According to r²SCAN+rVV10, Ba2PtCu (Amm2) has a formation enthalpy of -0.44 eV per atom.

According to r²SCAN, with faces that a learned potential relaxed and DFT didn't, C4H4N8 (P21/c) has an energy of formation of a 5 nm nanocrystal based on surface slabs optimised with an ML potential instead of DFT of 0.174 eV per atom.

According to DFT (r2SCAN), ilmenite-type silver antimonate (NSP calculation) has a cell volume per atom of 13.8 Å3/atom. Experiment gives AgSbO3 (Fd-3m) a volume of 13.44 Å³/atom (298 K, diffraction).

According to DFT-PBEsol, Zr2CSe MAX phase (P63/mmc) has a cell volume per atom of 16.0 Å3/atom.

According to DFT (r2SCAN), SnIrSe (Pbca) has a calculated E_g^dir of 0.26 eV.

At the hybrid DFT (HSE06) level, alpha-zinc metaphosphate (No. 15) shows a formation enthalpy of -2.15 eV per atom. In experiments on ZnP2O6 (phase not stated), the formation enthalpy is -497.9 kcal/mol (single crystal, 298.15 K).

At the QSGW level, Ca4ZrN4 (No. 2) shows a calculated E_gap of 3.14 eV.

At the DFT (r2SCAN) level, HfTi3Si2 (No. 42) shows an E_form of the lowest-energy stoichiometric antisite pair of -0.02 eV.

According to r²SCAN+U, Cs2V5O13 (No. 107) has a cell volume per atom of 17.9 Å3/atom.

At the DFT (r2SCAN) level, a Sr7CaTa16O48(010) slab (No. 8) shows a γ_surf of 1.16 J/m².

At the r²SCAN+rVV10 level, potassium thioantimonite (K3SbS3) (No. 198) shows a formation enthalpy of -1.17 eV per atom.

At the DFT (r2SCAN) level, N_i in Sc2Zn3Ga3 (No. 47) shows an E_b of one added N atom of 0.65 eV, a relaxation volume of one N interstitial of 7.4 Å^3 and a difference in total cell magnetic moment (with minus without one interstitial N atom) of 0.00 μB.

According to DFT (r2SCAN), BaNpO3 (Pm-3m) has a calculated E_gap of 1.06 eV.

At the DFT-PBEsol level, TiMoC2 (R-3m) shows a modulus of rigidity of 221 GPa and a Young's modulus E of 538 GPa.

At the DFT (r2SCAN) level, rock-salt RbBr (Fm-3m) shows a net spin moment of 0.00 μB/atom.

At the a search for hops corrected in HSE06 (with a learned potential, which alone relaxed some or all structures) level, GaSiO3 (No. 162) shows a HSE06 migration barrier of interstitial Cu along the lowest-energy path of 0.349 eV.